Computed values

* ZrWC2 (R-3m): r2SCAN meta-GGA magnetization M 0.00 μB/atom
* Pd3Se (Cmcm, #63): r2SCAN meta-GGA theoretical density 9.93 g/cm³, E_compound − E_competing phases 20 meV atom⁻¹, E_coh 3.90 eV atom⁻¹, density of states at the Fermi level 0.26 per eV per atom
* Ca3Sc (P312, #149): the learned potential PET-MAD, at its own relaxed structure and not DFT's volume after relaxation with a machine learning potential 38.18 Å³ per atom, ML-potential energy of formation for structures optimised with the same potential 0.027 eV atom⁻¹, machine-learned force field energy above the hull of competing phases at MLFF-optimised geometries 27 meV atom⁻¹
* LaMg3N3 (P63/mmc, #194): r2SCAN+rVV10 magnetization M 0.00 μB/atom
* In2CrO3 (P-1, #2): r2SCAN+U (remark: the magnetic order is undecided) largest local moment 2.47 μB, net magnetization 0.40 T, modulus of the electron spin polarization P(EF) 2 %, FM stabilisation energy against the most favourable competing order 0.0 meV per magnetic atom
* Mn2IrPd2Cu (P-4m2, #115): r2SCAN meta-GGA theoretical density 11.50 g/cm³, E_coh 4.51 eV atom⁻¹, density of states at the Fermi level 0.534 per eV per atom
* CoAl2 (C2/m, #12): r2SCAN meta-GGA magnetization M 0.00 μB/atom
* Ir4Si3 (Pnma, #62): r2SCAN meta-GGA theoretical density 14.50 g/cm³, E_compound − E_competing phases 162 meV atom⁻¹, E_coh 6.60 eV atom⁻¹, density of states at the Fermi level 0.20 per eV per atom
* Y2PtAl (Amm2, #38): r2SCAN meta-GGA modulus of elasticity in shear 22 GPa, elastic modulus (E) 60 GPa
* TaSi (P2/c, #13): r2SCAN meta-GGA volume per atom 15.3 Å³ per atom
* Ti2MnNiGe2 (Pmn21), (112) surface: r2SCAN+rVV10 E_surf 2.05 J m⁻²
* Li2BaFeAlAs2P (Pmmn): r2SCAN meta-GGA enthalpy of formation -0.87 eV atom⁻¹
* ZnAlPO (P2, #3): r2SCAN+rVV10 computed minimum direct energy gap 0.60 eV
* Co5Ge (C2/m, #12): r2SCAN meta-GGA theoretical density 8.99 g/cm³, E_compound − E_competing phases 40 meV atom⁻¹, E_coh 4.58 eV atom⁻¹, density of states at the Fermi level 0.68 per eV per atom
* Li4BeSe3 (I41/a): HSEsol enthalpy of formation -1.17 eV atom⁻¹
* rutile VO2 (P42/mnm): r2SCAN meta-GGA volume per atom 9.7 Å³ per atom; vs experimental value: volume = 9.77 Å³/atom (diffraction)
* SrScSiBO6 (P21/c, #14): diffusion Monte Carlo on cohesion (with LDA's fixed nodes) DMC atomization energy per atom 6.54 eV atom⁻¹
* NaAlHfSe4 (C2/m, #12): HSE06 hybrid DFT computed energy band gap 1.56 eV
* In2SnO4 (P4212, #90): r2SCAN+rVV10 enthalpy of formation -1.65 eV atom⁻¹
* V3Ga2N (P4132): r2SCAN meta-GGA magnetization M 0.00 μB/atom
* ordered Ta0.5Nb0.5O2 (Pc, #7), (001) face: r2SCAN meta-GGA E_surf 1.34 J m⁻²
* YNb3Fe8 (P3m1, #156): r2SCAN meta-GGA bulk elastic modulus 141 GPa
* MoCrB4 (P3m1): r2SCAN meta-GGA bulk elastic modulus 275 GPa
* BiMnO3 (bismuth manganese trioxide) (P21/c, #14): r2SCAN+U largest local moment 3.99 μB, net magnetization 0.76 T, FM stabilisation energy against the most favourable competing order 16 meV per magnetic atom; vs experimental value: BiMnO3 (monoclinic distorted perovskite, C2/c): saturation moment per atom = 0.72 μB (ceramic, 5 K, magnetometry); BiMnO3 (monoclinic perovskite, C2): ordered moment = 3.2 μB (for Mn, 20 K, neutron powder diffraction)
* Co8Si (I4/mmm), (301) surface: r2SCAN meta-GGA E_surf 2.12 J m⁻²
* Pd7B3 (P63mc): r2SCAN meta-GGA magnetization M 0.00 μB/atom
* NbCoB (Pmma, #51): r2SCAN meta-GGA bulk elastic modulus 255 GPa
* Ga2Se2S (Cc): r2SCAN+rVV10 theoretical density 4.66 g/cm³, E_coh 3.64 eV atom⁻¹
* Zn2MnO3 (Cm, #8): r2SCAN+U volume per atom 12.3 Å³ per atom
* Ba3NiPt5 (P-3m1, #164): r2SCAN meta-GGA theoretical density 12.87 g/cm³, E_compound − E_competing phases 75 meV atom⁻¹, E_coh 5.05 eV atom⁻¹, density of states at the Fermi level 0.48 per eV per atom
* CoWBO6 (Pna21, #33): r2SCAN+U computed energy band gap 2.38 eV
* CuMoS2 (P1, #1): r2SCAN+rVV10 magnetization M 0.00 μB/atom